Simulation summary

HISS gives B1 zirconium nitride (under +2.25% shear between [001] and [110]) (remark: without LO-TO splitting) a highest zone-center phonon of 526 cm-1.
DFT (PBEsol) gives Co3GeAl2 (P4/mmm) (remark: without LO-TO splitting) a highest zone-center phonon of 373 cm-1.
DFT (PBEsol) gives trigonal C6NbTi5 (P-3m1, trigonal) (remark: without LO-TO splitting) a highest zone-center phonon of 726 cm-1.
DFT-LDA gives tetragonal RhTa2V (P4/mmm, tetragonal) (remark: without LO-TO splitting) a highest zone-center phonon of 285 cm-1.
r2SCAN meta-GGA predicts that orthorhombic MoNb3Ru2 (Cmmm, orthorhombic) (+1.5% (001) biaxial strain) (remark: without LO-TO splitting) has a highest zone-center phonon of 237 cm-1.
DFT (PBEsol) predicts that monoclinic WO3 (P21/c) (remark: doubtful: the cells may differ in a second way, such as a distortion that only some of them made, so their differences needn't come from the stated change; without LO-TO splitting) has a highest zone-center phonon of 1064 cm-1.
HSE06 hybrid DFT predicts that Ba2Pt2Zn (R-3m) (remark: without LO-TO splitting) has a highest zone-center phonon of 178 cm-1.
DFT (PBEsol) gives Ta4InGeN2 (P-6m2) (remark: without LO-TO splitting) a highest zone-center phonon of 562 cm-1.
HSE06 hybrid DFT gives tetragonal Pb2SSe (I41/amd, tetragonal) (under 1 GPa pressure) (remark: without LO-TO splitting) a highest zone-center phonon of 180 cm-1.
r2SCAN meta-GGA gives orthorhombic Al2GaN3 (Imm2, orthorhombic) (remark: without LO-TO splitting) a highest zone-center phonon of 729 cm-1.
DFT-LDA gives trigonal SeSnZn (P3m1, trigonal) (remark: without LO-TO splitting) a highest zone-center phonon of 161 cm-1.
PET-MAD-S 1.6 (machine-learned potential) gives monoclinic GeSi4Sn3 (P2, monoclinic) (under uniaxial strain of +2.4% in the [001] direction, other dimensions fixed) (remark: without LO-TO splitting) a highest zone-center phonon of 409 cm-1.
DFT (PBEsol) predicts that rhombohedral Au2Cd3 (R-3m, rhombohedral) (remark: without LO-TO splitting) has a highest zone-center phonon of 151 cm-1.
r2SCAN meta-GGA gives cubic Ru2WZn (Fm-3m, cubic) (under 5 GPa pressure) (remark: without LO-TO splitting) a highest zone-center phonon of 257 cm-1.
r2SCAN meta-GGA predicts that hexagonal yttrium disilicide (remark: without LO-TO splitting) has a highest zone-center phonon of 404 cm-1.
DFT (PBEsol) predicts that CuAl2-type Ta2Ni (I4/mcm) (remark: without LO-TO splitting) has a highest zone-center phonon of 346 cm-1.
DFT (PBEsol) gives orthorhombic CoZnZr (Cmcm, orthorhombic) (remark: without LO-TO splitting) a highest zone-center phonon of 261 cm-1.
rev-vdW-DF2 gives 3R-tungsten disulfide (R3m, rhombohedral) (remark: without LO-TO splitting) a highest zone-center phonon of 425 cm-1. When WS2 (P63/mmc) is measured, the highest zone-centre phonon is 438 cm⁻¹ (at 300 K, by infrared reflectance, on a pressed pellet).
r2SCAN meta-GGA predicts that monoclinic AsAuKRb (P21/m, monoclinic) (remark: without LO-TO splitting) has a highest zone-center phonon of 207 cm-1.
DFT (PBEsol) predicts that tetragonal AgCdCuS4Sn (I-4, tetragonal) (remark: without LO-TO splitting) has a highest zone-center phonon of 330 cm-1.
DFT (PBEsol) gives cubic NiTeZn (F-43m, cubic) (remark: without LO-TO splitting) a highest zone-center phonon of 170 cm-1.
PET-OMAD-S (machine-learned potential) gives monoclinic N3Nb4Ti2 (Cm, monoclinic) (remark: without LO-TO splitting) a highest zone-center phonon of 589 cm-1.
DFT (PBEsol) gives orthorhombic Mg2SnO4 (magnesium orthostannate) (Cmc21, orthorhombic) (under 5 GPa pressure) (remark: without LO-TO splitting) a highest zone-center phonon of 703 cm-1.
HSE06 hybrid DFT predicts that LaMg6In2 (P4/mmm) (on the lattice of SrMg6In2) (remark: without LO-TO splitting) has a highest zone-center phonon of 238 cm-1.